Simulation summary

r²SCAN gives ZnBiInS4 in Imma a lattice constant a of 7.667 Å, a lattice constant b of 7.770 Å, a lattice constant c of 10.94 Å, a density of 5.273 g/cm³ and a mean distance to the nearest neighbour of 2.476 Å. r²SCAN gives monoclinic AlNbO4 (aluminum orthoniobate) in P2/c, monoclinic (+2% (100) biaxial strain) a lattice constant a of 4.456 Å, a lattice constant b of 5.559 Å, a lattice constant c of 4.964 Å, a density of 4.967 g/cm³, a mean distance to the nearest neighbour of 1.901 Å and a shortest distance from O to its first shell of neighbours of 1.895 Å. r²SCAN gives RuPb2 in I4/mcm (at 3 GPa) a lattice constant a of 6.584 Å, a lattice constant c of 5.873 Å, a density of 13.45 g/cm³, a mean distance to the nearest neighbour of 2.862 Å, a shortest distance from Ru to its first shell of neighbours of 2.862 Å and a longest distance from Ru to its first shell of neighbours of 2.936 Å. r²SCAN gives tetragonal Pt-Pd-Cu compound Pt2Pd3Cu in P4/mmm, tetragonal a lattice constant a of 2.765 Å, a lattice constant c of 11.34 Å, a density of 14.80 g/cm³, a mean distance to the nearest neighbour of 2.686 Å and a mean distance from Cu to its 12 nearest neighbours of 2.660 Å. r²SCAN gives orthorhombic beryllium zinc sulfide BeZn2S3 in Imm2, orthorhombic a lattice constant a of 3.675 Å, a lattice constant b of 11.04 Å, a lattice constant c of 5.240 Å, a density of 3.686 g/cm³, a mean distance to the nearest neighbour of 2.186 Å and a shortest distance from Be to its first shell of neighbours of 2.105 Å. r²SCAN gives trigonal ordered In0.5Al0.5As0.25P0.75 in P3m1, trigonal a lattice constant a of 4.041 Å, a lattice constant c of 13.37 Å, a density of 3.966 g/cm³ and a mean distance to the nearest neighbour of 2.447 Å. In experiments on unstrained BeO (β, P42/mnm), a = 4.75, c = 2.74 Å. In experiments on unstrained BeO (β, tetragonal, P42/mnm), the density is 2.69 g/cm³ (theoretical density, high-temperature phase). r²SCAN gives tetragonal BeO (beryllium monoxide) in P42/mnm, tetragonal (+4.5% (110) biaxial strain) a lattice constant a of 4.660 Å, a lattice constant c of 2.804 Å, a density of 2.734 g/cm³, a mean distance to the nearest neighbour of 1.663 Å, a shortest distance from Be to its first shell of neighbours of 1.646 Å and a longest distance from Be to its first shell of neighbours of 1.700 Å. Experiment gives InS (Pnnm) a = 4.443, b = 10.642, c = 3.94 Å (diffraction, on the paper's own axes). Experiment gives unstrained InS (orthorhombic, Pnnm) a density of 5.2 g/cm³ (298 K). r²SCAN gives InS in Pnnm (-0.8% biaxial strain in the (001) plane) a lattice constant a of 4.679 Å, a lattice constant b of 10.56 Å, a lattice constant c of 3.974 Å, a density of 4.966 g/cm³, a mean distance to the nearest neighbour of 2.515 Å and a shortest distance from S to its first shell of neighbours of 2.515 Å. Measurements on unstrained Co3Si (P63/mmc) find a = 4.98, c = 4.07 Å (powder). r²SCAN gives hexagonal cobalt silicide Co3Si in P63/mmc, hexagonal (+2.4% [0001] uniaxial strain) a lattice constant a of 4.867 Å, a lattice constant c of 4.003 Å, a density of 8.287 g/cm³, a mean distance to the nearest neighbour of 2.429 Å, a shortest distance from Co to its first shell of neighbours of 2.427 Å and a longest distance from Co to its first shell of neighbours of 2.447 Å. r²SCAN gives orthorhombic Sr-Zn-Al compound Sr2Zn2Al in Immm, orthorhombic a lattice constant a of 4.517 Å, a lattice constant b of 5.824 Å, a lattice constant c of 10.06 Å, a density of 4.179 g/cm³ and a mean distance to the nearest neighbour of 2.918 Å. HSE06 predicts that Cd4Se3Te in Pm has a lattice constant a of 7.214 Å, a lattice constant b of 4.424 Å, a lattice constant c of 7.651 Å, a density of 5.537 g/cm³, a mean distance to the nearest neighbour of 2.680 Å and a β of the conventional cell of 90.02 °. HSE06 predicts that Cs2KRbS2 in P-4m2 has a lattice constant a of 5.602 Å, a lattice constant c of 7.921 Å, a density of 3.037 g/cm³, a mean distance to the nearest neighbour of 3.423 Å and a mean distance from S to its 8 nearest neighbours of 3.430 Å.